| Crystal | Symmetry | Case | Functional | Result | expt. |
|---|---|---|---|---|---|
| VPd2 | Immm | (010) biaxial strain, ε_∥ = +2%, ε_⊥ = 0 | HSE06 | density of states N(E) averaged over approximately E_F ± 0.2 eV 0.680 states/eV per atom; mean Fermi velocity ⟨v_F⟩ 5.019 10⁵ m/s; strain energy 14.40 meV atom⁻¹; mean in-plane stress σ_∥ (positive = tensile) 7.771 GPa | - |
| C10H6Te2 | P-1 | - | PET-OMAD-S+D3(BJ) (machine-learned potential) | mean atomic volume 11.6 Å³ per atom | volume 13.11 Å³/atom (298 K, diffraction) |